First-principles data

When Na2TeO4 (Pbcn) is measured, the volume is 13.22 Å³/atom (diffraction). According to r2SCAN, sodium tellurate(VI) (Na₂TeO₄) (I4/mmm) has a volume of 12.8 Å³ per atom.